compound, space group, system, functional, remark, result, lab value
NpMn2, Fd-3m, -, LDA, doubtful, ΔHf 0.21 eV/atom, -
TcCuF6, "R-3, rhombohedral", -1.5% biaxial strain in the (0001) plane, r2SCAN, -, perpendicular strain ε⊥ along the (0001) normal 1.252 %, -
BaSnO3 (barium stannate), "P4/mmm, tetragonal", on the lattice of BaTiO3, PBEsol, -, mh* (harmonic average over directions) 1.005 mₑ, -
In3PAs2, "Imm2, orthorhombic", -1.6% biaxial strain in the (001) plane, HSE06, -, calculated direct band gap 0.713 eV, "unstrained In3PAs2 (alloy, F-43m): band gap 0.7 eV (0 K, transmission edge and photoluminescence)"
Mg2HgZnS4, "P3m1, trigonal", -, MACE-MPA-0 (machine-learned potential), without LO-TO splitting, highest-frequency Γ mode without LO–TO splitting 360 cm^-1, -
CGa4Br6O, R3m, at 1 GPa, HSE06+D3, -, average volume per atom 28.1 Å^3/atom, -
Mg4SSe2Te, "R3m, rhombohedral", -, r2SCAN, -, calculated direct band gap 2.071 eV, -
Fe2P (diiron phosphide), "I4/mcm, tetragonal", -, AM05, -, calculated band gap Eg 0.00 eV, "Fe2P (P-62m): band gap 0 eV (metallic, no gap)"
Cu3PSe4, Pmn21, +1% uniaxial strain along [100], HSE06, doubtful: the result may owe much to the strain of another method's geometry, calculated direct band gap 1.119 eV, "unstrained Cu3PSe4 (Pmn21): band gap 1.4 eV (powder, 295 K, diffuse reflectance)"
LaCdGeI, R-3m, on the lattice of LaZnGeI, r2SCAN+D3(BJ), -, mean distance to the closest neighbouring atom 2.890 Å; mean bond length between the Cd site and its 4 nearest neighbours 2.703 Å, -
B5AlN4As2, "R3, rhombohedral", -, MACE-MPA-0 (machine-learned potential), -, frequency of the lowest Γ-point optical mode (negative values denote imaginary frequencies) 168.5 cm^-1, -
CuGa2PS2, "I-4m2, tetragonal", +3% uniaxial strain along [001], PBEsol, -, mh* (harmonic average over directions) 0.267 mₑ, -
Ta5Rh, Cmmm, "+3% uniaxial strain along [100], other dimensions held", PBEsol, "doubtful: the average over energy may be far from the value at the Fermi level itself, and can even change the other way", density of states N(E) averaged over approximately EF ± 0.2 eV 0.729 states/eV per atom, -
MnFeHfGa2, "I-4m2, tetragonal", on the lattice of MnFeHfSi2, r2SCAN, -, density of states N(E) averaged over approximately EF ± 0.2 eV 0.535 states/eV per atom; spin polarisation in the vicinity of the Fermi level -5.13 %; largest atomic spin magnetic moment 2.825 μB; orbital moment of the most magnetic element -0.001 μB, -
RbK4CuSb2, "R-3m, rhombohedral", -, PET-MAD-S 1.6 (machine-learned potential), without LO-TO splitting, highest-frequency Γ mode without LO–TO splitting 240 cm^-1, -
PbZn2SeTe2, "P3m1, trigonal", -, r2SCAN, -, ΔHf -0.48 eV/atom, -
Sr4Se3, "R-3m, rhombohedral", -, PBEsol, -, ΔHf -1.74 eV/atom, -
Cs4RbAuO2S, "P4/mmm, tetragonal", -, HSE06, -, calculated band gap Eg 2.34 eV, -
TbPtC2, "Amm2, orthorhombic", -, PBEsol+U, -, density of states N(E) averaged over approximately EF ± 0.2 eV 0.307 states/eV per atom; mean magnitude of the group velocity on the Fermi surface 3.842 10⁵ m/s; spin polarisation in the vicinity of the Fermi level 33.52 %; largest atomic spin magnetic moment 5.949 μB, -
cristobalite-type germanium dioxide, "P41212, tetragonal", +2.4% shear strain between [100] and [001], HSE06, -, calculated direct band gap 5.539 eV; mh* (harmonic average over directions) 2.838 mₑ; strain energy per atom 1.338 meV per atom; shear component of the stress tensor 1.145 GPa, "unstrained GeO2 (rutile, P42/mnm): band gap 4.68 eV (10 K, optical absorption)"
LaScAl2O6, "P-3m1, trigonal", +1.5% uniaxial strain along [11-20], QSGW, -, calculated band gap Eg 6.59 eV, -
PdPtAuZn, "I4/mmm, tetragonal", -, LDA, -, density of states N(E) averaged over approximately EF ± 0.2 eV 0.334 states/eV per atom, -
Zr4Fe7Ge6, "Im-3m, cubic", +3% biaxial strain in the (001) plane, PET-OMat-S (machine-learned potential), -, average volume per atom 15.2 Å^3/atom, -
Hg3Zn2S5, "R3m, rhombohedral", +2% biaxial strain in the (11-20) plane, optPBE-vdW, -, average volume per atom 25.0 Å^3/atom, -
La4FeCuCo2Ge8, "Cm, monoclinic", -, PET-OMAD-S (machine-learned potential), -, average volume per atom 18.9 Å^3/atom, -
Sr4Ni3PdIn4, "Pm, monoclinic", -, PBEsol, -, ΔHf -0.35 eV/atom, -
Ti4N5, "I4/m, tetragonal", +1.8% shear strain between [110] and [001], r2SCAN, -, density of states N(E) averaged over approximately EF ± 0.2 eV 0.230 states/eV per atom; strain energy per atom 1.781 meV per atom; shear component of the stress tensor 3.077 GPa, -
CrHfCN, "R3m, rhombohedral", -, LDA, not the ground state, density of states N(E) averaged over approximately EF ± 0.2 eV 0.750 states/eV per atom; mean magnitude of the group velocity on the Fermi surface 2.411 10⁵ m/s; spin polarisation in the vicinity of the Fermi level 49.70 %; largest atomic spin magnetic moment 1.748 μB, -
Ta2MnIr2NiZn2, "P-4m2, tetragonal", -, PET-OMat-S (machine-learned potential), -, ΔHf -0.37 eV/atom, -
SrAu2SiS4, "I222, orthorhombic", -, rSCAN, -, calculated band gap Eg 1.48 eV, -
SbNS2Cl6, "Immm, orthorhombic", -, HSE06+D3, -, calculated direct band gap 3.043 eV; mh* (harmonic average over directions) 1.598 mₑ, -
HfTi2Se6, "C2/m, monoclinic", "-2.4% biaxial strain in the (001) plane, other dimensions held", PBEsol+DMFT, -, maximum long-time d-shell magnetic moment in the paramagnetic phase 0.036 μB; maximum equal-time d-shell moment 1.487 μB; effective mass enhancement 1.113, -